Calculated properties

Q: What does r²SCAN+rVV10 give for a Hg dopant on a Ga site (site 3 of 3) in ordered Al0.5Ga0.5As (space group Cm, no. 8) (substituted fraction x = 1/9)?
A: The theoretical widest band gap in the vicinity of the Fermi level is 1.088 eV and the theoretical E_LUMO − E_HOMO is 0.000 eV.

Experiment gives Ga0.5Al1.5O3 (alloy, R-3c) a band gap of 7.88 eV (film, XPS energy-loss onset).
Q: What does HSE06@PBE give for a neutral Ga-on-Al antisite (site 1 of 3) in ordered Ga0.5Al1.5O3 (space group R3, no. 146) (40-atom simulation cell)?
A: The theoretical widest band gap in the vicinity of the Fermi level is 6.138 eV and the theoretical E_LUMO − E_HOMO is 6.138 eV.